SevenNet-0 (machine-learned potential) predicts that lutetium indium oxide (Lu7InO12) (Pm, no. 6) (remark: without LO-TO splitting) has a highest optical phonon frequency at Γ of 607 cm^-1.

r2SCAN predicts that Pb4SiGe3 (Pmm2, no. 25) has a calculated density of 7.370 g cm⁻³, an avg. NN distance rNN of 2.694 angstrom, a cell length a of 3.818 angstrom, a b of 3.973 angstrom and an avg. NN distance at the Pb site (4 neighbors) of 3.140 angstrom.

r2SCAN+SOC predicts that intermetallic HfCuZn (Immm, no. 71) has a calculated bandgap energy of 0.00 eV.

PBE0+SOC predicts that barium tungsten sulfide (BaWS4) (I4_1/a, no. 88) has a lowest q = 0 optical phonon frequency ν_opt (minus sign if imaginary) of 10.13 cm^-1.

HSE06 gives Ti4RuAg (P4/mmm) a lowest q = 0 optical phonon frequency ν_opt (minus sign if imaginary) of 89.94 cm^-1.

r2SCAN predicts that intermetallic SrAg2GaSn (I4mm, no. 107) has a calculated density of 6.897 g cm⁻³, an avg. NN distance rNN of 2.825 angstrom, a cell length a of 4.661 angstrom, a c lattice constant of 10.90 angstrom and an avg. NN distance at the Sn site (5 neighbors) of 2.764 angstrom.

optPBE-vdW predicts that CaSiTeO6 (P312, no. 149) has a lowest q = 0 optical phonon frequency ν_opt (minus sign if imaginary) of 191.7 cm^-1.

PBEsol predicts that SrSiSO6 (P312, no. 149) has a formation energy from the elements of -2.16 eV atom⁻¹.

PET-OMat-S (machine-learned potential) gives Al2Ta4CN (P-3m1, no. 164) an elastic stiffness c44 of 135.2 GPa, a νH of 0.287, a longitudinal acoustic velocity (polycrystalline average) of 5.114 km/s, a transverse sound velocity vt of the polycrystalline aggregate of 2.796 km/s and an elastic-constant Debye temperature TD of 382.2 K.

HSE06 gives lanthanum palladium zinc oxide (La2PdZnO6) (R-3, no. 148) a volume of 12.3 Å³ per atom.

HSE06 gives intermetallic WIr3 (Pm-3m, no. 221) a volume of 14.3 Å³ per atom. Experiment gives WIr3 (P63/mmc) a volume of 14.35 Å³/atom (diffraction).

PBEsol gives calcium tungsten oxide (Ca3WO6) (C2/m, no. 12) a formation energy from the elements of -2.86 eV atom⁻¹. Measurements on Ca3WO6 (P21/c) find a formation enthalpy of -2930.5 kJ/mol, or -3.0372 eV/atom (298 K).

r2SCAN predicts that gallium aluminum antimonide (GaAlSb2) (Pmc2_1, no. 26) (remark: doubtful) has a conduction-band effective mass of 0.24 m0.

HSE06 gives rubidium potassium palladium bromide (RbKPdBr4) (Pmmm, no. 47) (at 3 GPa) (remark: without LO-TO splitting) a highest optical phonon frequency at Γ of 263 cm^-1.

r2SCAN gives cesium nitride (CsN2) (I4/mmm, no. 139) (lattice fixed to that of CsO2) an avg. NN distance rNN of 1.784 angstrom and a mean first-shell distance at the N site of 1.155 angstrom.

BEEF-vdW gives Hg3Mg3S4Se2 (P4mm, no. 99) a volume of 21.5 Å³ per atom.